Computed values

crystal  symmetry  system  functional  remark  result  measured
full-Heusler TiCo2Ga  -  +4.5% biaxial strain in the (001) plane, other dimensions held  r²SCAN  doubtful  magnetic moment 0.3 μB per atom  unstrained TiCo2Ga (L2_1, Fm-3m): saturation moment per atom 0.2 μB
In5GaS8  I-4, no. 82  -1% uniaxial strain along [110]  v2-sregTM  -  density of states within about 0.4 eV of the Fermi level 0.259 states/eV per atom  -
Ca4SSe2Te  P-4m2, no. 115  -  HSE06+BSE  -  refractive index at 589 nm with excitons 2.466  -
Hf3N  P6322, no. 182  -  PET-OMat-S (machine-learned potential)  -  elastic constant C44 82.20 GPa; Poisson's ratio (Hill average) 0.275; longitudinal speed of sound in a polycrystal 4.270 km/s; transverse speed of sound in a polycrystal 2.379 km/s; elastic Debye temperature 304.1 K  -
BaSrLa2I10  C2, no. 5  -  r²SCAN  -  volume 40 Å³ per atom  -
ScVO4 (scandium vanadate)  P2/c, no. 13  at 3 GPa  r²SCAN  -  volume 10 Å³ per atom  ScVO4 (I41/amd) at ambient pressure: volume 11.72 Å³/atom (diffraction)
YIrCoSi2  I-4m2, no. 119  on the lattice of CaIrCoSi2  AM05  -  density of states within about 0.2 eV of the Fermi level 0.436 states/eV per atom  -
LiAlSe2 (lithium aluminum selenide)  I-42d, no. 122  -  r²SCAN  -  volume 23 Å³ per atom  -
NaAlPoTe  Ima2  -  PET-MAD-S 1.6 (machine-learned potential)  -  formation energy -0.7 eV per atom  -
zinc-blende ZnS  F-43m  +2% uniaxial strain along [001]  r2SCAN+D4  -  volume 19 Å³ per atom  unstrained ZnS (F-43m): volume 19.09 Å³/atom (diffraction)
In4GeS3  I4/mmm, no. 139  +1% uniaxial strain along [100]  PET-OMat-S (machine-learned potential)  -  energy relative to the unstrained cell 0.587 meV/atom; uniaxial stress, positive in tension 0.812 GPa  -
cubic rhenium trioxide  Pm-3m, no. 221  at 3 GPa  vdW-DF  -  volume 14 Å³ per atom  ReO3 (Pm-3m) at ambient pressure: volume 13.02 Å³/atom (diffraction)
CaMgAl  Imma, no. 74  -  HISS  -  lowest optical phonon at the zone centre (negative if imaginary) 130.9 cm⁻¹  -
Ta2ZrTiSi2  C2/m, no. 12  -  r2SCAN-L  -  theoretical band gap 0.0 eV  -
ZnPb4SSe4  Imm2, no. 44  -  DFT-LDA  -  formation energy -0.5 eV per atom  -
Si4C3Ge  I-42m  -  BEEF-vdW  -  volume 13 Å³ per atom  -